Simulation summary

crystal  symmetry  functional  computed VBM–CBM gap [eV]  measured
ottemannite tin sesquisulfide  -  r²SCAN0  2.41  band gap = 1.1 eV
Bi7O5F11  C2  r2SCAN  4.53  band gap = 4.05 eV (UV-vis diffuse reflectance)
CsPbI2Br  Pnma  revTPSS  1.97  -
K2CuIn3Se6  C2/c  LDA  0.70  -